Calculated properties

| crystal | space group | system | method | cell volume per atom [Å3/atom] | lab value |
|---|---|---|---|---|---|
| Mg2Zn4S5Se | P3m1 | - | MACE-MPA-0 (machine-learned potential) | 21.8 | - |
| CdGa$_{2}$As$_{2}$ | No. 65 | - | PET-OMAD-S (machine-learned potential) | 20.3 | - |
| ordered W$_{0.5}$Mo$_{0.5}$ | No. 65 | - | MACE-MPA-0 (machine-learned potential) | 15.9 | - |
| Cu3Au-type PaIr$_{3}$ | - | under biaxial strain of +2.4% in the (001) plane | r²SCAN | 17.2 | unstrained PaIr3 (Pm-3m): volume = 16.57 Å³/atom (diffraction) |